Computed values

According to r²SCAN, La6IrO12 (R-3) (under uniaxial strain of +1.6% in the [0001] direction) has a magnetic moment of 0.16 μB per atom. At the LDA level, K2ScSbTe2S2 (P2/m) (remark: doubtful: it includes the strain energy of another functional's geometry) shows an energy of mixing from K2ScSbTe4 and K2ScSbS4 in the P2/m structure of 92.55 meV/atom. At the HSE12s level, Hf2WAu (P4/mmm) shows a bulk modulus of 159 GPa. According to r²SCAN, Ga7P4Sb3 (R3m) has a volume of 23.8 Å³ per atom. At the HSE06 level, ordered CdS0.5Se0.25Te0.25 (I-42m) shows a volume of 28.7 Å³ per atom. According to GGA-PBEsol, Ti2Mo2Pt (I4/mmm) has a resistivity from phonons at 300 K (in the basal plane) of 17.96 μΩ cm, a resistivity from phonons at 300 K (along c) of 31.43 μΩ cm, an electron-phonon coupling constant λ of 0.436 and an electrons' mean free path at 300 K of 7.569 nm. According to PET-OMAD-S (machine-learned potential), ordered Cd0.75Zn0.25O (Pm) (strained +3.6% in shear between [001] and [010]) has an energy relative to the unstrained cell of 0.997 meV/atom and a shear stress of 0.602 GPa. At the evGW0@PBEsol level, MgZn5S3Se3 (P3m1) shows a computed smallest direct gap of 2.966 eV. At the LDA+U level, Mg6GeO8 (Fm-3m) shows a volume of 9.6 Å³ per atom. According to MACE-MPA-0 (machine-learned potential), LaPt2Cu2 (P4/mmm) has a bulk modulus of 104 GPa. According to PET-OMAD-S (machine-learned potential), TiSiO4 (I-4m2) has a volume of 20.6 Å³ per atom. According to PET-MAD-S 1.6 (machine-learned potential), LaTeF (P-6m2) has a shear modulus (Hill average) of 37.54 GPa, a Young's modulus (Hill average) of 96.10 GPa, an energy relative to the P63/mmc structure of -3.37 meV/atom, a Poisson's ratio (Hill average) of 0.280, a longitudinal speed of sound in a polycrystal of 4.344 km/s and a transverse speed of sound in a polycrystal of 2.402 km/s. When SiSe2 (Ibam) is measured, the volume is 28.28 Å³/atom (diffraction). According to PBEsol+D3(BJ), silicon diselenide (Ibam) (remark: doubtful: it relaxed to a cell whose proportions differ from the given one's by over 8%) has a volume of 24.7 Å³ per atom. According to HSE06, LiFeF4 (Cmmm) has a formation energy of -2.80 eV per atom. According to GGA-PBEsol, stannite Cu2ZnGeS4 (I-42m) has a highest zone-centre vibration of the computed cell of 367.5 cm⁻¹. At the PET-OMat-S (machine-learned potential) level, Cr7Ir (I4/mmm) (remark: without LO-TO splitting) shows a highest zone-center phonon of 311 cm⁻¹. At the r²SCAN level, ordered In0.25Al0.75As0.25P0.75 (Amm2) shows a lowest optical phonon at the zone centre (negative if imaginary) of 62.12 cm⁻¹, a mean lattice thermal conductivity at 300 K of 31.30 W/(m K) and a mean lattice thermal conductivity at 300 K with a single isotope of each element of 31.35 W/(m K). According to r²SCAN, ZnLaSn (I4/mmm) has a formation energy of -0.57 eV per atom. According to HSE06, silver diphosphide (P2_1/c) has a computed smallest direct gap of 1.358 eV. According to r²SCAN, MgAl4 (I4/m) has a volume of 17.1 Å³ per atom. According to optPBE-vdW, Hf2NbAlC4 (Pmmm) has a density of states within about 0.2 eV of the Fermi level of 0.144 states/eV per atom. At the r²SCAN+D3(BJ) level, LaCuAs (P63/mmc) shows a volume of 21.1 Å³ per atom. According to r²SCAN, Sr3Sc2O5S (P4/mmm) ((001) plane strained biaxially by +2.25%, remaining dimensions unchanged) has a mean distance to the nearest neighbour of 2.340 Å, a shortest distance from S to its first shell of neighbours of 3.402 Å and a longest distance from S to its first shell of neighbours of 4.160 Å. At the HISS level, BaSe2S (P-42_1m) shows a computed smallest direct gap of 2.474 eV, a hole mass (harmonic mean over directions) of 1.013 m_e, a shear modulus (Hill average) of 19.42 GPa, a Young's modulus (Hill average) of 48.90 GPa, an elastic constant C11 of 53.15 GPa and an elastic constant C12 of 33.21 GPa. According to SevenNet-0 (machine-learned potential), La2Se (Cmc2_1) has a volume of 33.4 Å³ per atom. Measurements on CdSe (P63mc) find a band gap of 1.7 eV (bulk). According to HSE12, cadmium selenide (Fm-3m) has a computed band gap of 0.61 eV. At the rev-vdW-DF2 level, HfZr2S2Se4 (P3m1) (1.5 GPa) shows a computed band gap of 0.23 eV. According to PBEsol+U, AgCuBi2Se4 (I-4) (at 4 GPa) has a computed smallest direct gap of 0.879 eV. According to r²SCAN, Sn3CSi2 (Imm2) has a density of states within about 0.2 eV of the Fermi level of 0.246 states/eV per atom. At the GGA-PBEsol level, Bi2In2S5O (P1) (-2.25% biaxial strain in the (010) plane) shows a volume of 22.6 Å³ per atom. According to r²SCAN, BaMgCd (P-6m2) has a density of states within about 0.2 eV of the Fermi level of 0.972 states/eV per atom, a mean Fermi velocity of 3.897 10⁵ m/s, a Drude plasma energy (mean over directions) of 3.919 eV, a Drude plasma energy (in the basal plane) of 4.244 eV, a Drude plasma energy (along c) of 3.171 eV and a resistivity times mean free path, ρλ (mean over directions) of 16.25 10⁻¹⁶ Ω m². According to AM05, In5GaSb6 (C222) (remark: doubtful: it includes the strain energy of another functional's geometry) has a formation energy of -0.10 eV per atom.